Calculated properties

| Formula | Space group | Case | Functional | Result | expt. |
|---|---|---|---|---|---|
| TiNbN2 | No. 25 | - | r²SCAN | DOS within ~0.4 eV of EF 0.543 states/eV per atom | - |
| TaW2 (001) | No. 69 | 13.5 Å slab | GGA-PBEsol | E_vac − EF 4.89 eV | - |
| CeTe3 | No. 63 | nanosheet, 2-layer-thick film | PBE+D3(BJ) | cleaving energy 0.55 J/m^2 | - |
| LiBeP (100) | No. 129 | 5.4 Å slab | SevenNet-l3i5+D3(BJ) (machine-learned potential) | specific surface energy 1.13 J/m^2 | - |
| HgZnO2 | No. 156 | neutral vacancy on the oxygen sublattice (4-fold site), relative to the pure elements, supercell of 36 atoms | GGA-PBE | E_f 2.16 eV | - |
| alpha-Sn | Fd-3m | (111) surface, 3.8 Å film, hydrogen-capped | GGA-PBEsol | CBM depth below vacuum 4.28 eV | - |
| orthorhombic GeS | - | nanosheet, 3-layer-thick film | PBE0@PBE | CBM depth below vacuum 2.91 eV | GeS (Pnma): electron affinity = 4.11 eV (photoemission ionisation energy minus band gap) |
| zincblende AlP (110) | No. 216 | 9.7 Å slab | GGA-PBEsol | VBM depth below vacuum 5.73 eV | - |